Experiment gives unstrained NiMnSb (F-43m) a volume of 17.35 Å³/atom (diffraction).
Task: estimate the DFT-PBE result for half-Heusler NiMnSb (+1.2% uniaxial strain along [001]).
Answer: cell volume per atom 17.3 A^3/atom

Task: estimate the DFT-PBE result for RbC8 (P6/mmm) (-3% biaxial strain in the (0001) plane) (remark: doubtful).
Answer: cell volume per atom 14.2 A^3/atom

Task: estimate the MACE-MPA-0 (machine-learned potential) result for Hf2V2CN3 (C2/m, no. 12).
Answer: cell volume per atom 10.6 A^3/atom

Measurements on unstrained SiO2 (P6222) find a volume of 13.23 Å³/atom (diffraction).
Task: estimate the PET-MAD-S 1.6 (machine-learned potential) result for β-quartz SiO2 (+2% biaxial strain in the (11-20) plane).
Answer: cell volume per atom 13.9 A^3/atom

When YIn3 (Pm-3m) is measured, the volume is 24.33 Å³/atom (diffraction).
Q: What does DFT-r2SCAN give for AuCu3-type YIn3 (Pm-3m, no. 221)?
A: The cell volume per atom is 24.6 A^3/atom.

In the lab, unstrained SiC (F-43m) shows a volume of 10.35 Å³/atom (diffraction).
Q: What does GFN1-xTB (tight binding) give for 3C-SiC (F-43m, no. 216) (+3% uniaxial strain along [110])?
A: The cell volume per atom is 11.5 A^3/atom.

Q: What does DFT (LDA) give for In2Sb2S3Te3 (Cm)?
A: The cell volume per atom is 26.4 A^3/atom.

When unstrained La2Co3 (Cmce) is measured, the volume is 19.59 Å³/atom (diffraction).
Task: estimate the DFT-PBE result for La2Co3 (Cmce, no. 64) (+2% biaxial strain in the (001) plane).
Answer: cell volume per atom 19.3 A^3/atom

When CsPbBr3 (Pnma) is measured, the volume is 39.83 Å³/atom (diffraction).
Q: What does PET-MAD-S 1.6 (machine-learned potential) give for CsPbBr3 (I4/mcm, no. 140)?
A: The cell volume per atom is 40.6 A^3/atom.

Q: What does MS2 give for Ga2AlAsSb2 (Imm2, no. 44)?
A: The cell volume per atom is 26.5 A^3/atom.

Q: What does PET-OMat-S (machine-learned potential) give for SnSi2O6 (C222, no. 21) (+3% biaxial strain in the (001) plane)?
A: The cell volume per atom is 16.8 A^3/atom.

Q: What does DFT-PBEsol give for HfTi3Se8 (Cmmm, no. 65)?
A: The cell volume per atom is 20.5 A^3/atom.

Q: What does PET-OMAD-S (machine-learned potential) give for Zn5S4Se (R3m, no. 160)?
A: The cell volume per atom is 19.8 A^3/atom.

Q: What does DFT-PBEsol give for Mn2SSe (C2/m, no. 12)?
A: The cell volume per atom is 17.2 A^3/atom.

Task: estimate the rev-vdW-DF2 result for SnAs2Se2Te2 (R3m, no. 160).
Answer: cell volume per atom 26.6 A^3/atom

Q: What does DFT-PBEsol give for Ag3As (P63cm, no. 185) (+3% biaxial strain in the (0001) plane)?
A: The cell volume per atom is 18.3 A^3/atom.

Task: estimate the r²SCAN+D3(BJ) result for AlB3N4 (Imm2, no. 44) (at 4.5 GPa).
Answer: cell volume per atom 9.1 A^3/atom

Task: estimate the DFT-PBEsol result for Fe5Co4Pd (P4/m, no. 83) (-2.4% uniaxial strain along [110]).
Answer: cell volume per atom 11.4 A^3/atom

Task: estimate the DFT-r2SCAN result for zinc-blende HfC (F-43m).
Answer: cell volume per atom 15.9 A^3/atom

Measurements on unstrained SbI3Cl8 (P-1) find a volume of 31.29 Å³/atom (diffraction).
Q: What does MACE-MPA-0+D3(BJ) (machine-learned potential) give for SbI3Cl8 (P-1) (+1% uniaxial strain along [100])?
A: The cell volume per atom is 33.1 A^3/atom.

Q: What does MACE-MPA-0 (machine-learned potential) give for Hf3N2O3 (Cmcm, no. 63) (+1.5% uniaxial strain along [001])?
A: The cell volume per atom is 14.3 A^3/atom.

Task: estimate the PBE+U result for Cd2Fe2OF6 (Fd-3m, no. 227).
Answer: cell volume per atom 13.4 A^3/atom

Experimentally, unstrained Fe (Im-3m) has a volume of 11.77 Å³/atom (300 K, diffraction).
Q: What does PET-MAD-S 1.6 (machine-learned potential) give for hcp Fe (P63/mmc) (+0.5% biaxial strain in the (0001) plane)?
A: The cell volume per atom is 9.9 A^3/atom.

Q: What does DFT-PBEsol give for RuCo2NiSi8 (Cmmm, no. 65) (at 7.5 GPa)?
A: The cell volume per atom is 12.7 A^3/atom.